Compound & Symmetry & System & Functional & Result & experimental value \\
\hline
rhombohedral CsLaIn$_2$I$_6$ & R3 & (0001) in-plane biaxial strain of -0.8% & rev-vdW-DF2 & calculated lowest direct bandgap 1.901 eV & - \\
tetragonal Al$_2$CO & I-42d & uniaxial strain ε = +2% along [100] & hybrid DFT (HSE06) & calculated lowest direct bandgap 3.214 eV & - \\
trigonal W$_4$S$_3$Se$_5$ & P3m1 & (0001) in-plane biaxial strain of -1.2% & HSE06+D3(BJ) & calculated lowest direct bandgap 1.341 eV & - \\
rhombohedral Al$_5$As$_2$P$_3$ & R3m & (0001) in-plane biaxial strain of -0.75% & DD-r2SCANH & calculated lowest direct bandgap 3.300 eV & - \\
monoclinic InB$_3$N$_4$ & Cm & (001) in-plane biaxial strain of +1% & MS1 & calculated lowest direct bandgap 1.083 eV & - \\
trigonal W$_3$MoSe$_2$Te$_6$ & P3m1 & - & SCAN+rVV10 & calculated lowest direct bandgap 0.398 eV & - \\
orthorhombic BaLaAgS$_3$ & Cmcm & uniaxial strain ε = -1.5% along [001] & DD-RSH-CAM & calculated lowest direct bandgap 3.439 eV & - \\
rhombohedral YRhH$_6$ & R-3m & - & revM06 & calculated lowest direct bandgap 4.765 eV & - \\
zinc-blende CdTe & F-43m & - & DFT (PBEsol) & calculated lowest direct bandgap 0.645 eV & band gap 1.47 eV (direct) \\
trigonal W$_4$S$_5$Se$_3$ & P3m1 & pressurized to 1 GPa & MS2 & calculated lowest direct bandgap 0.738 eV & - \\
tetragonal Ba$_2$SeH$_2$ & I4/mmm & (100) in-plane biaxial strain of -0.5% & HISS & calculated lowest direct bandgap 3.284 eV; strain energy per atom 0.336 meV atom⁻¹; average in-plane normal stress (+ tensile, − compressive) -0.450 GPa & - \\
rhombohedral Ca$_4$As$_2$BrI & R-3m & [11-20]–[1-100] shear strain: +4.5% & DFT (PBEsol) & calculated lowest direct bandgap 1.502 eV & - \\
cubic Na$_3$TeF & Pm-3m & - & hybrid DFT (HSE06) & calculated lowest direct bandgap 3.405 eV & - \\
TiS3 & Cmcm & +1.5% biaxial strain in the (010) plane & r2SCAN+D3(BJ) & calculated lowest direct bandgap 0.463 eV & unstrained TiS3 (P21/m): optical gap 1.0 eV (rounded literature value) \\
GeC & P63mc & on the lattice of SiC & hybrid DFT (HSE06) & calculated lowest direct bandgap 4.948 eV & - \\
monoclinic Li$_2$Ga$_2$Se$_3$Te & C2 & (010) plane strained biaxially by +2%, remaining dimensions unchanged & hybrid DFT (HSE06) & calculated lowest direct bandgap 2.814 eV & - \\
orthorhombic Sn$_2$PbSiO$_8$ & Imm2 & - & GW (G0W0@r2SCAN) & calculated lowest direct bandgap 1.986 eV & - \\
trigonal Ti$_2$SnSSe$_5$ & P3m1 & - & HSE06+D3(BJ) & calculated lowest direct bandgap 0.498 eV & - \\
tetragonal LuInOSe$_2$ & P4/nmm & - & DSH & calculated lowest direct bandgap 1.639 eV & - \\
tetragonal Na$_2$HgSe$_2$ & I4/mmm & (001) in-plane biaxial strain of -0.8% & GW (G0W0@r2SCAN) & calculated lowest direct bandgap 3.122 eV & - \\
orthorhombic RbO$_2$Cl & Cmcm & - & r2SCANh & calculated lowest direct bandgap 4.393 eV & - \\
In2AlGaAs2Sb2 & Pm & +3% biaxial strain in the (001) plane, other dimensions held & hybrid DFT (HSE06) & calculated lowest direct bandgap 0.209 eV & - \\
CuC2NH2Br & P-1 & +2.4% biaxial strain in the (010) plane & vdW-DF-cx & calculated lowest direct bandgap 1.132 eV & - \\
gamma-Mg$_2$SiO$_4$ & - & (110) plane strained biaxially by +3%, remaining dimensions unchanged & CAM-B3LYP & calculated lowest direct bandgap 9.657 eV & unstrained Mg2SiO4 (forsterite, Pnma): band gap 8.4 eV (single crystal) \\
Bi₄KRb₃Sr₄ & No. 107 & +3.6% (001) biaxial strain & hybrid DFT (HSE06) & calculated lowest direct bandgap 1.254 eV; strain energy per atom 7.323 meV atom⁻¹; average in-plane normal stress (+ tensile, − compressive) 0.636 GPa & - \\
monoclinic Rb$_2$HfCl$_2$Br$_4$ & C2/m & - & hybrid DFT (HSE06) & calculated lowest direct bandgap 4.404 eV & - \\
tetragonal LuZrTaO$_6$ & P4$_2$nm & - & r2SCAN+rVV10 & calculated lowest direct bandgap 3.983 eV & - \\
delafossite AgAlO$_2$ & R-3m & (0001) in-plane biaxial strain of +0.5% & hybrid DFT (HSE06) & calculated lowest direct bandgap 4.204 eV & - \\
monoclinic Ba$_4$SbICl$_4$ & Cm & - & TPSSh & calculated lowest direct bandgap 2.289 eV & - \\
tetragonal AlB$_2$N$_3$ & I-4m2 & - & RS-DDH & calculated lowest direct bandgap 5.441 eV & - \\
orthorhombic SrCO$_3$ & Ama2 & - & DD-r2SCANH & calculated lowest direct bandgap 8.820 eV & - \\
trigonal Zn$_2$Cd$_4$SeTe$_5$ & P3m1 & (0001) in-plane biaxial strain of -3% & r2SCAN50 & calculated lowest direct bandgap 3.610 eV & - \\